Simulation summary

## Al2C (P-3m1)
LDA results
remark: without LO-TO splitting
maximum zone-center phonon frequency (no LO-TO splitting): 611 1/cm

## BiSBr (P21/m)
LDA results
remark: without LO-TO splitting
maximum zone-center phonon frequency (no LO-TO splitting): 259 1/cm
experiment: BiSBr (Pnma): highest zone-centre phonon = 287 cm⁻¹ (at room temperature, by Raman spectroscopy, on crystals)

## Te2 V1 (P-6m2), +2% biaxial strain in the (0001) plane
r2SCAN+rVV10 results
remark: without LO-TO splitting
maximum zone-center phonon frequency (no LO-TO splitting): 286 1/cm

## Ag1 Ca6 Pt1 (Amm2)
r²SCAN results
remark: without LO-TO splitting
maximum zone-center phonon frequency (no LO-TO splitting): 196 1/cm

## Cd1 Pb1 Se2 (R3m)
MACE-MPA-0 (machine-learned potential) results
remark: without LO-TO splitting
maximum zone-center phonon frequency (no LO-TO splitting): 173 1/cm

## In1 Ti3 (Pm-3n)
r²SCAN results
remark: without LO-TO splitting
maximum zone-center phonon frequency (no LO-TO splitting): 327 1/cm

## Ta5Ru (C2/m), +3% uniaxial strain along [010]
GGA-PBEsol results
remark: without LO-TO splitting
maximum zone-center phonon frequency (no LO-TO splitting): 204 1/cm

## Cd2 Ge1 N4 Si1 (I-4)
LDA results
remark: without LO-TO splitting
maximum zone-center phonon frequency (no LO-TO splitting): 844 1/cm

## Ge1 Nb1 Pt1 (P2_1/m)
HSE results
remark: without LO-TO splitting
maximum zone-center phonon frequency (no LO-TO splitting): 263 1/cm

## Ba2 Cl1 O3 Sc1 (P4/nmm)
r2SCAN+D3(BJ) results
remark: without LO-TO splitting
maximum zone-center phonon frequency (no LO-TO splitting): 627 1/cm

## Rh1 Sr2 (Fm-3m)
r²SCAN results
remark: without LO-TO splitting
maximum zone-center phonon frequency (no LO-TO splitting): 125 1/cm

## Al1 In1 P1 Sb1 (R3m)
GGA-PBEsol results
remark: without LO-TO splitting
maximum zone-center phonon frequency (no LO-TO splitting): 340 1/cm